compound	space group	case	functional	remark	volume [Å³/atom]	experiment
Y<sub>2</sub>InN<sub>3</sub>	P-3m1	+2% strain applied along the [0001] axis	PBE	-	14.3	-
LaFe<sub>3</sub>Sn<sub>2</sub>	P6/mmm	biaxially strained by +1.6% in the (0001) plane	WC	-	19.3	-
NaAgSe	P4/nmm	+1.5% biaxial strain in the (001) plane	PBE	-	22.9	-
Sc<sub>2</sub>PBr	P4/mmm	at 8 GPa	PBEsol	-	16.7	-
BaPbZr<sub>2</sub>O<sub>6</sub>	Pmm2	biaxially strained by -1% in the (001) plane	PBEsol	-	14.4	-
ordered Mg<sub>0.75</sub>Cd<sub>0.25</sub>O	Pm-3m	biaxially strained by +1% in the (001) plane	PET-OMat-S (machine-learned potential)	-	11.1	-
TiO<sub>2</sub>-II	-	+1% strain applied along the [001] axis	MACE-MPA-0 (machine-learned potential)	-	10.6	unstrained TiO2 (P42/mnm): volume 10.40 Å³/atom (diffraction)
BaAg<sub>2</sub>O<sub>2</sub>	P-3m1	-	SevenNet-l3i5 (machine-learned potential)	-	18.5	-
NbReS2Se2	P3m1	-	LDA	-	18.8	-
Na2CdSe2	Ibam	-	PBEsol	-	25.8	-
Ni3SO6	R3	-	r²SCAN+rVV10	not the ground state	9.0	-
BaTi<sub>3</sub>O<sub>6</sub>	P4/mmm	-	MACE-MPA-0 (machine-learned potential)	-	12.3	-
HfSnSSe<sub>3</sub>	P3m1	biaxially strained by +1.5% in the (0001) plane	PET-OMAD-S+D3(BJ) (machine-learned potential)	-	23.2	-
TiSi<sub>2</sub>O<sub>6</sub>	C222	at 4 GPa	SevenNet-0+D3(BJ) (machine-learned potential)	-	15.2	-
NaZnP	P4/nmm	+1.5% strain applied along the [001] axis	PBEsol	-	18.5	-
LaNiBN	P4/nmm	+1.6% biaxial strain in the (110) plane	PBEsol	-	12.9	unstrained LaNiBN (P4/nmm): volume 13.29 Å³/atom (diffraction)